KAlF4 (P4/mbm): calculated and measured properties

### Lattice constant a
| source | value | notes |
|---|---|---|
| GGA-PBEsol | 5.044 Å | calculated |
| measured | 5.043 Å | diffraction |
| measured | 5.043 Å | diffraction |
| measured | 5.045 Å | diffraction |
| measured | 5.042 Å | diffraction |

### Lattice constant c
| source | value | notes |
|---|---|---|
| GGA-PBEsol | 6.185 Å | calculated |
| measured | 6.159 Å | diffraction |
| measured | 6.164 Å | diffraction |
| measured | 6.157 Å | diffraction |

### Volume
| source | value | notes |
|---|---|---|
| r²SCAN | 12.97 Å³/atom | calculated |
| PET-OMat-S+D3(BJ) (machine-learned potential) | 13.37 Å³/atom | calculated |
| PET-MAD-S 1.6 (machine-learned potential) | 12.97 Å³/atom | calculated |
| GGA-PBEsol | 13.11 Å³/atom | calculated |
| DFT-LDA | 12.31 Å³/atom | calculated |
| r2SCAN+rVV10 | 12.74 Å³/atom | calculated |
| measured | 13.05 Å³/atom | diffraction |
| measured | 13.05 Å³/atom | diffraction |